DFT results

SnWO5 in C2, no. 5, +3% [010] uniaxial strain, lateral dimensions fixed / MS2 / CBM effective mass: 1.50 m₀
MgNiC2O6 in R-3, no. 148 / B3PW91 / net spin moment: 0.20 μ_B/atom
C2H6Zn in P2_1/c, no. 14, 4 GPa / G0W0+BSE / Eb^exc of the direct-exciton ground state: 0.903 eV / n(589 nm) with excitonic effects: 1.944
HgCd3STe3 in R3m, no. 160 / HSE06 / E_f: -0.51 eV/atom
V6N in P-31m / PBEsol / volume per atom: 12.1 Å^3/atom
CoNi2Ge in P4/mmm, no. 123 / AM05 (remark: doubtful: it includes the strain energy of another functional's geometry) / E_f: -0.23 eV/atom
NiAuCu2In8 in I4/mmm, no. 139 / PET-OMat-S (machine-learned potential) / B0: 59 GPa
Zr2SC MAX phase in P6_3/mmc, no. 194 / r2SCAN / mass density: 6.062 g/cm³ / average nearest-neighbour interatomic distance: 2.418 Å / unit-cell parameter a: 3.427 Å / c-axis length: 12.20 Å / average distance from the Zr site to its 3 nearest neighbors: 2.327 Å; vs lab value: density = 6.2 g/cm³, a = 3.4, c = 12.11 Å (hexagonal)
C8H32B6CrO2 in P2_1/c, no. 14, 6 GPa / TASK (remark: not the ground state; doubtful: the run may have ended in a false, metastable or unconverged electronic or spin state) / net spin moment: 0.04 μ_B/atom
SrIr2O6 in P-31m, no. 162 / PBEsol / net spin moment: 0.14 μ_B/atom
MgBi2O6 in P42/mnm, -1.5% uniaxial strain along [110] / PBEsol / E_strain: 2.426 meV/atom / uniaxial stress (tension positive): -3.719 GPa
SrYAuS3 in Cmcm, no. 63 / MACE-MPA-0+D3(BJ) (machine-learned potential) (remark: without LO-TO splitting) / maximum zone-center phonon frequency (no LO-TO splitting): 311 cm^-1
HfMo2Si2C5 in P3m1, no. 156 / r2SCAN / E_f: 0.01 eV/atom
C16H11ClO in P1, no. 1, uniaxial strain ∥ [010]: +0.75% / r2SCAN+rVV10 (remark: doubtful) / CBM effective mass: 5.46 m₀
ZnCd3SeTe3 in Amm2, no. 38 / PET-MAD-S 1.6 (machine-learned potential) (remark: without LO-TO splitting) / maximum zone-center phonon frequency (no LO-TO splitting): 178 cm^-1
TaNb3P4 in P21/m, at 3 GPa / PET-OMat-S (machine-learned potential) / volume per atom: 16.4 Å^3/atom
IrCo5Ag2 in Amm2, no. 38, uniaxial strain ∥ [001]: -1% / PBEsol / longest Co–X distance (X = first-shell neighbor): 2.745 Å / mean ε_trans: 0.403 %
Ba5Bi2O2 in P4/mmm, no. 123 / PBEsol / B0: 40 GPa
SrAu2ZnSn in F222, I-4m2 order / PBEsol / calculated band-gap energy: 0.00 eV
ZnNi2Br6 in P-31m, no. 162 / r2SCAN+rVV10 (remark: doubtful) / CBM effective mass: 1.71 m₀
TaRuCo2 in P4/mmm, no. 123, +2.4% [100] uniaxial strain, lateral dimensions fixed / r2SCAN / frequency of the lowest Γ-point optical mode (negative values denote imaginary frequencies): 139.4 cm^-1
AuTlI4 in C2/m / PBEsol / volume per atom: 38.4 Å^3/atom
Sn4SiCGe4 in P1, no. 1 / r2SCAN (remark: doubtful: the gap is so narrow that the bands may be crossed or inverted) / calculated band-gap energy: 0.05 eV
Ba2CuNi3P8 in P-4m2, no. 115 / HSE06 (remark: doubtful: it includes the strain energy of another functional's geometry) / E_f: -0.68 eV/atom
epsilon-Fe / TM / calculated band-gap energy: 0.00 eV; vs lab value: Fe (Im-3m): band gap = 0 eV (a metal, no gap)
VGaO3 in P6_3/mmc, no. 194 / r2SCAN+rVV10 / calculated band-gap energy: 0.44 eV
PtNiAl2 in P4/mmm, no. 123, P4/mmm-ordered, unlike-pair fraction 33% / r2SCAN / electronic DOS in a window of about ±0.4 eV centered on the Fermi energy: 0.398 states/eV per atom
ordered WSi1.5Ge0.5 in Amm2, no. 38, uniaxial strain ∥ [100]: -2.4% / r2SCAN / unit-cell parameter a: 4.475 Å / unit cell dimension b: 4.597 Å / c-axis length: 7.931 Å / mass density: 10.68 g/cm³ / average nearest-neighbour interatomic distance: 2.587 Å / shortest Ge nearest-neighbour distance: 2.616 Å
BaSr2MgTe4 in Imma, no. 74 / PBEsol / hole eff. mass (directional harmonic avg.): 0.301 m₀ / relative energy vs. the P2/m ordering with 46% heteroatomic pairs: 0.042 meV/atom
Sn4Pb2S3Te3 in Pm, no. 6 / r2SCAN (remark: doubtful: it includes the strain energy of another functional's geometry) / E_f: -0.38 eV/atom
Cs2YScSe4 in P-3m1, no. 164, +1.2% isotropic strain within the (11-20) plane / PET-MAD-S 1.6 (machine-learned potential) / volume per atom: 31.4 Å^3/atom
Mg2Cd3ZnO6 in P2/m, no. 10, uniaxial strain ∥ [010]: -1.5% / r2SCAN (remark: doubtful) / hole eff. mass (directional harmonic avg.): 0.801 m₀